First-principles data

## YAl3N4 (space group P-43m)
r2SCAN meta-GGA results
calculated E_g: 3.0 eV

## ordered Ga₀.₅Al₀.₅As₀.₈₇₅Sb₀.₁₂₅ (space group Pm, #6), -1% uniaxial deformation along [001]
PBE+D4 results
harmonic average of the effective mass of holes over crystal directions: 0.148 m0

## stishovite (SiO2) (space group P42/mnm), at 2 GPa
GGA-PBEsol results
lattice parameter along the a axis: 4.183 angstrom
cell parameter along the c axis: 2.680 angstrom
ρ: 4.256 g/cm^3
mean nearest-neighbour (NN) spacing: 1.766 angstrom
d_min(O–first shell): 1.766 angstrom
longest O bond length in the first coordination shell: 1.808 angstrom
lab value: SiO2 (stishovite, P42/mnm) at ambient pressure: a = 4.179, c = 2.665 Å (298 K, X-ray diffraction), density 4.287 g/cm³ (X-ray density)

## Ag₃Cu₃Al₂ (space group R3̄m, #166)
GGA-PBE results
formation energy: 0.0 eV/atom

## GeSe, 2D sheet, +2.25% equibiaxial in-plane strain
PET-OMat-S (machine-learned potential) results
remark: doubtful: it relaxed to a cell whose proportions differ from the given one's by over 8%; without LO-TO splitting
highest optical phonon frequency at Γ: 237 1/cm

## Ba₂TiPbO₆ (space group Amm2, #38)
GGA-PBE results
mean atomic volume: 15 Å³/atom

## TiVCu₂ (space group Pmm2, #25)
optB86b-vdW results
calculated E_g: 0.0 eV

## ordered InGa₀.₅Al₀.₅S₃ (space group R3, #146)
GGA-PBE results
bulk modulus K: 79 GPa

## PtTiN₂ (space group R3̄m, #166)
GGA-PBE results
mean atomic volume: 11 Å³/atom

## Ba₃Ti₂PbO₉ (space group Cmmm, #65)
DFT-LDA results
remark: doubtful: it includes the strain energy of another functional's geometry
formation energy: -3.0 eV/atom

## Sr₂VGaO₅ (space group Ima2, #46)
r2SCAN meta-GGA results
maximum atom-resolved spin moment: 1.780 Bohr magnetons

## OsTeSe (space group Pmn2₁, #31)
WC results
mean atomic volume: 20 Å³/atom

## PtCdPb (space group P4̄3m, #215)
SevenNet-l3i5 (machine-learned potential) results
formation energy: -0.2 eV/atom

## ordered Ge₀.₉Si₀.₁ (space group R3m, #160), biaxially strained by -3.6% in the (0001) plane
HSE06 hybrid DFT results
calculated E_g: 0.7 eV

## ordered CdS₀.₅Se₀.₅ (space group P3m1, #156)
PET-OMat-S (machine-learned potential) results
mean atomic volume: 28 Å³/atom

## ordered AlTe₀.₂₅Se₀.₂₅S₀.₅ (space group P3m1, #156), +3% uniaxial deformation along [112̄0]
MACE-MPA-0+D3(BJ) (machine-learned potential) results
mean atomic volume: 25 Å³/atom

## CuAlW₂O₈ (space group P2, #3)
LAK results
CBM effective mass: 2.26 m0

## orthorhombic perovskite KNbO₃, biaxially strained by -2.25% in the (100) plane
r2SCAN meta-GGA results
remark: doubtful: it includes the strain energy of another functional's geometry
elastic strain energy: 18.95 meV per atom

## ordered Al₀.₅Ga₀.₅N (space group P4/mmm, #123), constrained to the ScGaN₂ lattice
GGA-PBEsol results
Hill shear modulus: 87.13 GPa
E_Hill: 207.3 GPa
single-crystal elastic constant C11: 327.0 GPa
single-crystal elastic constant C12: -83.17 GPa
single-crystal elastic constant C13: 96.51 GPa
single-crystal elastic constant C33: 130.6 GPa

## β-InSe
revPBE+D3(BJ) results
lowest ω_opt(Γ) (< 0 if imaginary): 16.76 1/cm

## In5GaNAs5 (space group Cm)
HSE06 hybrid DFT results
remark: doubtful: the step to a band edge, which was taken from another method's bands, may not hold here
calculated E_g: 0.0 eV

## BVO4 (space group I-4), -0.8% uniaxial strain along [110]
GGA-PBEsol results
CBM effective mass: 2.68 m0

## NbP (space group I4₁md, #109), (001)-plane biaxial strain: +2.25%, cell clamped out of plane
GGA-PBE results
calculated E_g: 0.0 eV
lab value: unstrained NbP (I41md): band gap 0 eV (a metal, no gap)

## ordered W₀.₅Mo₀.₅ (space group Cmmm, #65)
EAM (force field) results
Hill shear modulus: 140.0 GPa
E_Hill: 362.2 GPa
ΔE relative to the CsCl-type structure: -11.30 meV per atom